Calculated properties

1. CoAg intermetallic [P6_3/mmc, No. 194]: LAK DOS near EF (about ±0.2 eV) 0.429 states/eV per atom, Fermi velocity averaged over the Fermi surface 6.120 10⁵ m/s, spin polarization ratio near the Fermi energy -43.34 %, maximum local spin moment 2.024 Bohr magnetons
2. Na [Im-3m]: GGA-PBEsol DOS near EF (about ±0.2 eV) 0.462 states/eV per atom, Fermi velocity averaged over the Fermi surface 10.59 10⁵ m/s, VRH shear modulus G 2.74 GPa, polycrystalline Young's modulus (Hill) 7.34 GPa, elastic constant C11 8.65 GPa, elastic constant C12 7.31 GPa; vs experiment: shear modulus 1.7 GPa (295 K, acoustic), Young's modulus 6.8 GPa (bcc, 298 K), C11 7.3 GPa (300 K), C12 6.3 GPa (cubic, single crystal, 298 K, adiabatic)
3. KSnO3 (potassium tin oxide) [P4mm, No. 99]: r2SCAN meta-GGA DOS near EF (about ±0.2 eV) 0.991 states/eV per atom
4. RuPt2NiGe4 (ruthenium platinum nickel germanide) [Pm, No. 6]: GGA-PBEsol DOS near EF (about ±0.2 eV) 0.380 states/eV per atom
5. diiron arsenide [P4/nmm, No. 129]: WC DOS near EF (about ±0.2 eV) 0.992 states/eV per atom, spin polarization ratio near the Fermi energy -73.04 %, maximum local spin moment 2.228 Bohr magnetons; vs experiment: ordered moment 1.28 μB (Cu2Sb type, for Fe, site M(I))
6. ordered PdSe0.5Te0.5, 2D form: GGA-PBE DOS near EF (about ±0.2 eV) 0.703 states/eV per atom
7. TaWSe4 [P-6m2]: vdW-DF-cx DOS near EF (about ±0.2 eV) 0.420 states/eV per atom
8. MoPt intermetallic [P-6m2, No. 187], -1% biaxial strain in the (0001) plane: DFT-LDA DOS near EF (about ±0.2 eV) 0.748 states/eV per atom, Fermi velocity averaged over the Fermi surface 5.804 10⁵ m/s
9. diamond-cubic germanium: GGA-PBEsol DOS near EF (about ±0.2 eV) 0.018 states/eV per atom, VRH shear modulus G 48.00 GPa, polycrystalline Young's modulus (Hill) 116.4 GPa, elastic constant C11 114.5 GPa, elastic constant C12 43.81 GPa, elastic constant C44 58.91 GPa; vs experiment: shear modulus 55 GPa (polycrystal, 298 K), Young's modulus 137.1 GPa (diamond, single crystal, in the (111) plane), C11 128.5 GPa, C12 48 GPa (diamond), C44 67 GPa (diamond, single crystal)
10. Li2PdAl [F-43m]: vdW-DF DOS near EF (about ±0.2 eV) 0.384 states/eV per atom, Fermi velocity averaged over the Fermi surface 8.322 10⁵ m/s
11. Cu3Au-type La3In, +2% biaxial strain in the (110) plane: RPBE DOS near EF (about ±0.2 eV) 1.545 states/eV per atom, strain energy Es 4.836 meV per atom, average in-plane stress (tensile positive) 1.198 GPa
12. AlB2-type molybdenum diboride, on the lattice of TaB2: GGA-PBE DOS near EF (about ±0.2 eV) 0.539 states/eV per atom, Fermi velocity averaged over the Fermi surface 5.997 10⁵ m/s, unscreened plasma energy averaged over polarisation directions 7.772 eV, ωp (basal plane) 7.401 eV, intraband plasma energy for polarisation parallel to the c axis 8.465 eV, direction-averaged ρλ 5.421 10⁻¹⁶ Ω m²
13. Sn4C3Ge [P3m1, No. 156], -3.6% biaxial strain in the (11-20) plane, other dimensions held: DFT-LDA DOS near EF (about ±0.2 eV) 0.135 states/eV per atom, strain energy Es 40.48 meV per atom, average in-plane stress (tensile positive) -11.04 GPa
14. silicon ditelluride, 2D form: WC DOS near EF (about ±0.2 eV) 0.432 states/eV per atom
15. ZrVSi [P4/nmm], +1.5% shear strain between [001] and [100]: r2SCAN meta-GGA DOS near EF (about ±0.2 eV) 0.451 states/eV per atom
16. SnSi6C3 [Cm, No. 8], +1.8% shear strain between [100] and [010]: GGA-PBEsol DOS near EF (about ±0.2 eV) 0.215 states/eV per atom, strain energy Es 0.646 meV per atom, shearing stress (τ) 0.879 GPa